Computed values

Crystal & Space group & System & Method & Remark & Result & lab value \\
\hline
Hf2Pd & I4/mmm & - & r2SCAN meta-GGA & - & cell volume per atom 19.3 Å^3/atom & volume 19.48 Å³/atom (diffraction) \\
lime (CaO) & - & 15 GPa & DFT (PBEsol) & without LO-TO splitting & top zone-centre optical mode 349 1/cm & CaO (Fm-3m) at ambient pressure: highest zone-centre phonon 295 cm⁻¹ (infrared dielectric response) \\
Ti & #191 & 4 GPa & r2SCAN meta-GGA & - & in-plane ρλ product 15.81 10⁻¹⁶ Ω m²; ρλ along the c-axis 17.40 10⁻¹⁶ Ω m² & - \\
Al3 Cu1 & #221 & - & DFT (PBEsol) & - & calculated density 4.064 g cm⁻³; average nearest-neighbour interatomic distance 2.753 Å; unit-cell parameter a 3.894 Å; average distance from the Cu site to its 12 nearest neighbors 2.753 Å & - \\
φ-AgIn$_{2}$ & #140 & - & DFT (PBEsol) & - & density of states within about 0.2 eV of the Fermi energy 0.390 states/eV per atom; directionally averaged bare plasma frequency 8.143 eV; Drude ħω_p (ab-plane component) 8.332 eV; intraband plasma frequency ω$_{p}$ (E ∥ c) 7.754 eV; directionally averaged resistivity–mean free path product 9.351 10⁻¹⁶ Ω m²; in-plane ρλ product 9.011 10⁻¹⁶ Ω m² & - \\
CaMg2P2 & P-3m1 & - & DFT (PBEsol) & - & direction-averaged hole mass m$_{h}$ (harmonic mean) 0.328 m_0; polycrystalline shear modulus in the Voigt-Reuss-Hill approximation 43.51 GPa; E$_{Hill}$ 105.2 GPa; elastic modulus C$_{11}$ 122.2 GPa; elastic modulus C$_{12}$ 40.75 GPa & - \\
C1 N1 Zr3 & #160 & - & DFT (PBE) & - & density of states within about 0.2 eV of the Fermi energy 0.695 states/eV per atom & - \\
CaF2-type PtGa$_{2}$ & - & - & DFT (PBE) & - & cell volume per atom 18.1 Å^3/atom & volume 17.21 Å³/atom (diffraction) \\
zinc-blende AlP & - & +1% (001) biaxial strain & DFT (PBEsol) & - & polycrystalline shear modulus in the Voigt-Reuss-Hill approximation 45.90 GPa; E$_{Hill}$ 116.4 GPa; E$_{strained}$ − E$_{unstrained}$ 1.564 meV per atom; half-trace of the in-plane stress tensor (compression negative) 1.222 GPa; Poisson's ratio from the Hill-averaged bulk and shear moduli 0.268 & - \\
alpha-Li$_{2}$O & - & +2% biaxial (001) strain at constant perpendicular cell length & DFT (PBEsol) & - & calculated E$_{g}$^dir 5.024 eV & - \\
rock-salt HfC & Fm-3m & - & DFT (PBEsol) & - & incompressibility 256 GPa & bulk modulus 242 GPa (B1 NaCl, 298 K) \\
La1 Te1 & #194 & - & DFT-LDA & - & Fermi velocity averaged over the Fermi surface 4.253 10⁵ m/s & - \\